Calculated properties

- MgMn₂P₂ [P3̄m1]: PBEsol+U+SOC density of states N(E) averaged over approximately EF ± 0.2 eV 0.697 states/eV per atom, largest single-site spin moment (m_max) 1.080 Bohr magnetons, max. abs. orbital moment on a single atom 0.002 Bohr magnetons
- SrZn₂GaSi [I4mm], under uniaxial strain of +0.8% in the [100] direction: PBEsol lowest optical-branch frequency at the BZ center (negative for an imaginary mode) 77.72 cm⁻¹
- Mg₂Ga₃AlO₈ [R3m], -0.75% isotropic strain within the (0001) plane: AM05 computed direct band gap 3.357 eV
- Ga₃AlN₃As [Pm]: MACE-MPA-0 (machine-learned potential) V/N 13.9 Å³/atom
- YOs [P6₃/mmc]: LDA formation energy -0.11 eV atom⁻¹
- TiMoRuPt [Ama2]: HSEsol+SOC computed energy gap 0.00 eV
- stannite AZTS, +1.5% isotropic strain within the (001) plane: BEEF-vdW computed direct band gap 0.301 eV
- B2NAs [P-4m2], at 7.5 GPa: r²SCAN (remark: doubtful: the gap is so narrow that the bands may be crossed or inverted) computed energy gap 0.08 eV
- KClF6 [R-3], +1.5% uniaxial strain along [11-20]: r²SCAN low-frequency dielectric constant 11.5
- Ba₂AuCu [Fm3̄m]: r²SCAN intrinsic resistivity at 300 K 29.1 micro-ohm cm
- NS (nitrogen monosulfide) [P2₁/c], external pressure of 3 GPa: HSE06+D3 density ρ 2.531 g/cm^3, average nearest-neighbor distance ⟨dNN⟩ 1.620 Å, shortest bond length from S to its first coordination sphere 1.620 Å, maximum first-shell bond length around sulfur 1.626 Å, relative change in volume ΔV/V0 -17.03 %; vs experiment: NS (polymeric (NS)x, P21/c) at ambient pressure: density = 2.3 g/cm³ (single crystal, X-ray density, single-crystal X-ray diffraction)
- CdZn3O4 [P-43m], on the lattice of MgZn3O4: r²SCANh computed energy gap 1.67 eV; vs experiment: CdZn3O4 (alloy, P63mc): band gap = 2.46 eV (film, near-band-edge luminescence)
- ordered BaS₀.₂₅Se₀.₇₅ [P4/mmm]: HSE03 single-crystal elastic constant C13 15.28 GPa, single-crystal elastic constant C33 87.13 GPa, single-crystal elastic constant C44 17.23 GPa, Hill-averaged Poisson ratio 0.252, longitudinal wave speed cL in a polycrystal 3.836 km/s, aggregate shear-wave velocity VS 2.208 km/s
- Y₂AgSn [P4/mmm]: r²SCAN lowest optical-branch frequency at the BZ center (negative for an imaginary mode) 38.71 cm⁻¹
- Fr₃TeSe [P6̄]: PBEsol (remark: doubtful) relative permittivity εr (electronic contribution, averaged over directions) 4.682, long-wavelength index of refraction (isotropic average) 2.164
- Zn₆TaV₃O₁₆ [Cm]: PBEsol low-frequency dielectric constant 13.6
- Cs₃La₃S₃Te₂Se [Cm]: r²SCAN low-frequency dielectric constant 12.6
- Ca₂AgPt₃ [R3̄m]: PET-OMat-S (machine-learned potential) arithmetic mean of the Voigt and Reuss shear moduli 44.11 GPa, VRH-averaged elastic modulus E 116.3 GPa, single-crystal elastic constant C11 181.4 GPa, single-crystal elastic constant C12 77.86 GPa, single-crystal elastic constant C13 66.95 GPa, single-crystal elastic constant C33 178.1 GPa
- KAu2P2 [I4/mmm], on the lattice of KRh2P2: HSE06 density of states N(E) averaged over approximately EF ± 0.2 eV 0.463 states/eV per atom
- MgCN₂ (magnesium carbodiimide) [R3̄m], -3% [112̄0] uniaxial strain, lateral dimensions fixed: r²SCAN average nearest-neighbor distance ⟨dNN⟩ 1.457 Å, shortest bond length from N to its first coordination sphere 1.223 Å, maximum first-shell bond length around nitrogen 1.223 Å
- ordered In₀.₅Al₀.₅Se [Pnma]: PBEsol hole conductivity effective mass (directional harmonic mean) 0.723 m0, arithmetic mean of the Voigt and Reuss shear moduli 11.98 GPa, VRH-averaged elastic modulus E 29.95 GPa, Hill-averaged Poisson ratio 0.250, longitudinal wave speed cL in a polycrystal 2.755 km/s
- rutile MgF2 [P42/mnm]: r²SCAN V/N 10.8 Å³/atom; vs experiment: volume = 10.88 Å³/atom (diffraction)
- Ni₃S [Cmcm]: HSE06 (remark: doubtful: it relaxed to a cell whose proportions differ from the given one's by over 8%) density of states N(E) averaged over approximately EF ± 0.2 eV 0.300 states/eV per atom
- ScHf₂N₂ [Immm], same cell size and shape as ScTi₂N₂: PBEsol computed energy gap 0.00 eV